DFT results

Within HSE06@PBE, AlB5N6 (P-62m) (+3% strain along [1-100], no Poisson relaxation) is found to have a calculated electronic band gap of 5.10 eV.

Within DFT-r2SCAN, Hf3NbC4 (Pm-3m) is found to have a bulk modulus K of 263 GPa.

ordered W0.5Mo0.5S2 (P-6m2) (at a pressure of 2 GPa) was studied in PBE+D3(BJ), where its calculated electronic band gap equals 0.69 eV. Experimentally, W0.5Mo0.5S2 (alloy, P63/mmc) at ambient pressure has a band gap of 1.4 eV (photoluminescence at ambient conditions).

Within DFT-r2SCAN, Zr2V (P-6m2) (remark: doubtful) is found to have a mean Fermi velocity ⟨v_F⟩ of 2.702 10⁵ m/s.